{"formula": "Ga4SbP3", "sg": "P63mc", "xc": "PET-OMat-S (machine-learned potential)", "volume [Å³ per atom]": 22.9}
{"formula": "ZrNb2Ti3Ge2Si", "sg": "Amm2", "xc": "PET-MAD-S 1.6 (machine-learned potential)", "volume [Å³ per atom]": 16.8}
{"formula": "orthorhombic Ni₅PPt₆", "sg": "Immm, #71", "xc": "r2SCAN meta-GGA", "volume [Å³ per atom]": 13.2}
{"formula": "YbVO4", "sg": "I41/amd", "expt.": "volume = 12.87 Å³/atom (diffraction)", "xc": "r2SCAN meta-GGA", "remark": "doubtful", "volume [Å³ per atom]": 12.9}
{"formula": "tetragonal Bi₂O₂Se", "sg": "I4/mmm, #139", "expt.": "volume = 18.49 Å³/atom (diffraction)", "xc": "SG4", "volume [Å³ per atom]": 18.1}
{"formula": "tetragonal VZn₈", "sg": "I4/mmm, #139", "xc": "HISS", "volume [Å³ per atom]": 14.7}
{"formula": "tetragonal Br₄Cs₂Mg", "sg": "I4/mmm, #139", "xc": "DFT-LDA", "volume [Å³ per atom]": 33.6}
{"formula": "W6PdIr", "sg": "Pm-3", "xc": "GGA-PBEsol", "volume [Å³ per atom]": 15.4}
{"formula": "orthorhombic In₂NSb", "sg": "Pmc2₁, #26", "xc": "N12", "volume [Å³ per atom]": 23.4}
{"formula": "orthorhombic Hf₄Sb₂VZr₂", "sg": "Amm2, #38", "xc": "HSE06 hybrid DFT", "volume [Å³ per atom]": 21.3}
{"formula": "monoclinic O₄S₃TeZr₄", "sg": "Cm, #8", "xc": "rev-vdW-DF2", "volume [Å³ per atom]": 17.1}
{"formula": "monoclinic HgPb₂Se₈Sn₄Zn", "sg": "C2/m, #12", "xc": "r2SCAN meta-GGA", "volume [Å³ per atom]": 26.3}
{"formula": "T′-CuLa₂O₄", "sg": "I4/mmm, #139", "expt.": "CuLa2O4 (Cmce): volume = 13.58 Å³/atom (diffraction)", "xc": "GGA-PBEsol", "volume [Å³ per atom]": 14.0}
{"formula": "orthorhombic Mg₅Ta₃Zr", "sg": "Imm2, #44", "xc": "GGA-PBEsol", "volume [Å³ per atom]": 20.1}
{"formula": "rhombohedral AuMg₄Pd₂Rh", "sg": "R-3m, #166", "xc": "r2SCAN meta-GGA", "volume [Å³ per atom]": 15.8}
{"formula": "Sn5BiSe6", "sg": "C2/m", "xc": "PET-OMat-S (machine-learned potential)", "volume [Å³ per atom]": 28.1}